* Zr₃PtNiMnAl₃ (P6̄): GGA-PBEsol (remark: doubtful) density of states within about 0.2 eV of the Fermi level 0.657 states/eV per atom
* YSc2ZnN (P4/mmm): LDA (VWN) calculated band gap 0.00 eV
* InGaAl₃Sb₅ (Cm), ε_biax = +1.6% in the (001) plane: GAM volume 33.0 Å³ per atom
* Hf₂Zr₂S₅Te₃ (Pm), uniaxial strain ε = -3.6% along [001]: r2SCAN+D3(BJ) lattice constant a 6.514 Å, lattice constant b 3.761 Å, lattice constant c 12.56 Å, density 5.875 g/cm³, mean distance to the nearest neighbour 2.609 Å, shortest distance from Hf to its first shell of neighbours 2.501 Å
* MgCdHg₄S₆ (Cm), uniaxial strain ε = +0.8% along [100]: HSE lattice constant a 7.257 Å, lattice constant b 12.42 Å, lattice constant c 6.774 Å, density 6.153 g/cm³, mean distance to the nearest neighbour 2.517 Å, shortest distance from S to its first shell of neighbours 2.456 Å
* Na₂TlNbO₄ (I4̄2m): HSE electron effective mass 0.64 electron masses
* BaSnO3 (R-3): DD-RSH-CAM calculated smallest direct gap 6.149 eV; vs measured: BaSnO3 (cubic perovskite, Pm-3m): smallest direct gap 3.57 eV (single crystal, 300 K, STEM-EELS)
* Sr₂Cu₂O₅ (Pbam), uniaxial strain ε = +1.2% along [100]: PET-OMAD-S (machine-learned potential) volume 12.2 Å³ per atom
* Nb₆GaSn (Pm3̄): r²SCAN density of states within about 0.2 eV of the Fermi level 1.458 states/eV per atom
* Au5Cu3 (I4mm), at 2 GPa: HSE volume 15.4 Å³ per atom
* LuSeO₃F (P1̄), ε_biax = -1.5% in the (001) plane: HSE calculated smallest direct gap 5.667 eV
* FeCo₂Ge₄ (C2/m), +2.4% equibiaxial strain in (001), other strain components zero: PBEsol+DMFT calculated band gap 0.00 eV
* CaZnCdSO6 (R3): GGA-PBEsol (remark: doubtful) hole mass (harmonic mean over directions) 6.111 m_e
* Au₂Cu₂SnBi (Cmmm): r²SCAN (remark: doubtful) energy relative to the I4mm order -6.198 meV/atom
* Ni2Al (I4/mmm): WC calculated band gap 0.00 eV
* Zn₃SiSe₂F₆ (P3̄m1): PBEsol+D3(BJ) calculated band gap 2.86 eV
* Pd₆Cu (R3̄): r2SCAN+SOC volume 14.5 Å³ per atom
* SbCl₅ (P2₁/c), P = 3 GPa: vdW-DF3-opt2 hole mass (harmonic mean over directions) 2.040 m_e
* V6O (P-31m): HSE density of states within about 0.2 eV of the Fermi level 0.925 states/eV per atom
* Sc₂Ni₄AlSi₃ (P4̄m2): PET-OMat-S (machine-learned potential) lowest optical phonon at the zone centre (negative if imaginary) 95.76 cm⁻¹
* InIrF6 (R-3): DFT-LDA elastic constant C33 93.60 GPa, elastic constant C44 43.22 GPa, Poisson's ratio (Hill average) 0.345, longitudinal speed of sound in a polycrystal 3.741 km/s, transverse speed of sound in a polycrystal 1.818 km/s, elastic Debye temperature 264.4 K
* Al7Mn2 (C2/m): GGA-PBEsol formation energy -0.16 eV per atom
* C₃H₆O (P2₁/c): MS0 calculated smallest direct gap 4.263 eV
* MnCoSn₂ (P6/mmm), ↑↑↓ spin order: GGA-PBEsol magnetic moment 0.17 μB per atom